crystal; space group; method; result; measured
orthorhombic Ag2 Ba1 Se2; Pnma, orthorhombic; r2SCAN+rVV10; "electron density-of-states effective mass 0.20 m_e; minimum directional electron effective mass 0.15 m_e; largest principal value of the conduction-band effective mass tensor 0.28 m_e; vertical energy gap from the conduction band edge to the next band up 1.16 eV; density of states effective mass of holes m_dh 0.83 m_e; effective hole mass m_h* along the direction of smallest mass 0.24 m_e"; -
2H-LiTaSe2; P63/mmc, hexagonal; r2SCAN, of the electrons alone, at long wavelengths; "refractive index 3.458; optical birefringence 1.110"; -
tetragonal Br4 Se1; I4/mmm, tetragonal; r2SCAN+D4; average volume per atom 29.4 A^3/atom; Br4 Se1 (P31c): volume = 34.18 Å³/atom (diffraction)
hexagonal Ga1 Pt1 Th1; P-62m, hexagonal; DFT-PBEsol; bulk resistivity at room temperature 42.5 micro-ohm cm; -